First-principles data

Li2CoS2 in I212121 was studied in a study of an altermagnet's splitting in HSE06 (with r2SCAN's k-mesh correction), where its mean altermagnetic splitting in HSE06 equals 0.041 eV.
Within DFT-r2SCAN, LaIr<sub>2</sub>Al<sub>2</sub> in I4/mmm is found to have a density of 10.14 g/cm³, an energy above competing phases of 37 meV/atom, a cohesive energy of 6.00 eV/atom and a states at Fermi level of 0.54 per eV per atom.
CaEu(CO<sub>3</sub>)<sub>2</sub> in Pmn2<sub>1</sub> was studied in r2SCAN+U, with Eu²⁺ and U = 5 eV, where its position of the lowest empty 4f level by r2SCAN+U equals 13.0 eV and its position of the highest filled 4f level by r2SCAN+U equals 2.3 eV.
Within r2SCAN+U, MnSiF<sub>6</sub> in P6<sub>3</sub>/m is found to have a net moment of 0.00 μB/atom.
SrRh2Si2 in I4/mmm (no spin) was studied in DFT-r2SCAN, where its energy of formation equals -0.98 eV/atom.
Within DFT-r2SCAN, Cs<sub>4</sub>Sn<sub>2</sub>S<sub>5</sub> in Cm is found to have a density of 3.55 g/cm³, an energy above competing phases of 17 meV/atom and a cohesive energy of 3.32 eV/atom.
MgPt(CN)<sub>2</sub> in I4/mmm was studied in DFT-r2SCAN, where its energy of formation equals -0.08 eV/atom.
Na<sub>3</sub>PtSb in P2<sub>1</sub>3 was studied in DFT-r2SCAN, where its computed band gap equals 0.00 eV.
Within HSEsol, LiSrSb in Pnma is found to have an energy of formation of -1.11 eV/atom.
PtAg<sub>3</sub> in R-3m was studied in r2SCAN+rVV10, where its net moment equals 0.00 μB/atom.
Within DFT-r2SCAN, VWN<sub>2</sub> in R3m is found to have a density of 11.18 g/cm³, a cohesive energy of 6.40 eV/atom and a states at Fermi level of 0.127 per eV per atom.
Within DFT-r2SCAN, Rb<sub>3</sub>CuZrS<sub>4</sub> in P2<sub>1</sub> is found to have a density of 3.23 g/cm³ and a cohesive energy of 4.04 eV/atom.
Within DFT-PBE, SrPtTe in F-43m is found to have an energy of formation of -0.89 eV/atom.
Mn<sub>3</sub>Ir<sub>3</sub>BeGe<sub>2</sub> in P-62m was studied in DFT-r2SCAN, where its volume equals 13.7 Å³/atom.
Within DFT-r2SCAN, Tl2PtI4 in P4/mmm is found to have a net moment of 0.00 μB/atom.
Li<sub>5</sub>Ni<sub>2</sub>NbO<sub>8</sub> in P2 was studied in DFT-HSE06, where its volume equals 8.8 Å³/atom.
KGdPdO<sub>3</sub> in C2/m was studied in r2SCAN+rVV10, where its net moment equals 0.00 μB/atom.
Ba<sub>9</sub>Sr<sub>11</sub>O<sub>20</sub> in P4/mmm (start: r²SCAN) was studied in G0W0 from r2SCAN, where its least direct gap by G0W0 from r2SCAN equals 3.67 eV and its excess of the least direct gap over the band gap by G0W0 from r2SCAN equals 0.00 eV.
CuCo<sub>2</sub>F<sub>9</sub> in C2 was studied in r2SCAN+U, where its density equals 3.62 g/cm³ and its energy above competing phases equals 25 meV/atom.
Within DFT-PBE, SmN in Fm-3m is found to have a volume of 16.3 Å³/atom. Experiment gives it a volume of 15.89 Å³/atom (diffraction).
Sr<sub>3</sub>PtI<sub>4</sub> in P6<sub>3</sub>/m was studied in r2SCAN+rVV10, where its mass that the first step gives off as I equals 13.1 %.
CsCl-type RbCl was studied in DD-RSH-CAM with spin-orbit coupling, where its computed band gap equals 8.70 eV. Experiment gives RbCl (Fm-3m) a band gap of 8.3 eV.
Within DFT-r2SCAN, Mg<sub>2</sub>Mn<sub>4</sub>As<sub>3</sub> in P4/nmm (remark: the magnetic order is undecided) is found to have a net moment of 0.00 μB/atom.
Hg<sub>2</sub>FeWO<sub>6</sub> in P-1 was studied in r2SCAN+U, where its volume equals 14.1 Å³/atom.